{"formula": "SrCd2P2", "sg": "C2/m", "xc": "DFT-PBE", "calculated electronic band gap [eV]": 0.89, "experimental value": "SrCd2P2 (P-3m1): band gap 1.29 eV (a direct gap, at 298 K, by photoluminescence, on a powder)"}